Computed values

Sc2MnS3 [Immm] by revPBE (remark: not the ground state) → total magnetic moment per atom 0.69 Bohr magnetons per atom
Ag2NiSn [P4/nmm] by PET-OMat-S (machine-learned potential) → atomic volume 17.1 A^3/atom
tantalum(V) oxide [Pmmn], (010) face, slab thickness = 13.1 Å by GGA-PBE → electron affinity 4.54 eV [experiment: Ta2O5 (phase not stated): electron affinity 3.2 eV]
HgZn₂Mg₃O₆ [C2] by RPBE+D3 (remark: doubtful: it includes the strain energy of another functional's geometry) → mixing energy relative to MgZnO₂ and MgHgO₂ in the P-4m2 structure 3.595 meV/atom
AlGa₂N₃ [I-4m2], Sn_Al, substitution level 1/5 by LDA (remark: doubtful: it includes the strain energy of another functional's geometry) → substitution energy 4.70 eV
LaPd2Sb2 [P4/nmm], (100) surface, 4.6 Å film by LDA → average DOS within approximately ±0.2 eV of the Fermi level 0.548 states/eV per atom
wurtzite InN [P63mc], C substituting for N, 1 in 18 by HSE03 → net magnetic moment of the simulation cell (spin only) 1 μ_B, maximum spin magnetic moment on a single atom 0.314 μ_B
VRu₃Zr₃Si₂ [P-62m] by GGA-PBE → lattice parameter a 6.621 Å, cell length c 3.867 Å, density 7.735 g/cm3, average nearest-neighbor distance 2.606 Å, shortest nearest-neighbor distance 2.526 Å
PtTe [P6₃/mmc], (10-10) face, slab thickness = 11.0 Å by GGA-PBE → E_vac − EF 4.53 eV
Si₃Ge₂Sn [P3m1], (11-20) face, 6.1 Å thick hydrogen-passivated film by LDA (remark: doubtful: it includes the strain energy of another functional's geometry) → E_surf with the bulk solid and H₂ molecules as reference states 0.015 J/m²
SbI3Cl7F [P1] by SevenNet-0+D3(BJ) (machine-learned potential) → K0 9 GPa
CdSbS₂Cl [Pnma] by LDA → atomic volume 22.3 A^3/atom [experiment: volume 23.80 Å³/atom (293 K, diffraction)]
ε-titanium dihydride [I4/mmm], Va_H[0], 24-atom simulation cell, +1.6% equibiaxial strain parallel to (001) by GGA-PBEsol → mean outward displacement of first-shell atoms from the defect site -0.019 Å, displacement d_max of the most displaced host atom 0.056 Å
B2 IrAl [Pm-3m], (110) surface, 12.7 Å film by GGA-PBEsol → average nearest-neighbor distance 2.536 Å, geometric slab thickness excluding atomic radii 10.83 Å, shortest nearest-neighbor distance 2.480 Å
Ag₂Li [P-3m1], (0001) face, slab thickness = 6.9 Å by PET-OMat-S (machine-learned potential) → surface energy per unit area 0.53 J/m²
GeSi₄C [P3m1], P_Ge, substitution level 1/4 by GFN1-xTB (tight binding) → average DOS within approximately ±0.4 eV of the Fermi level 0.355 states/eV per atom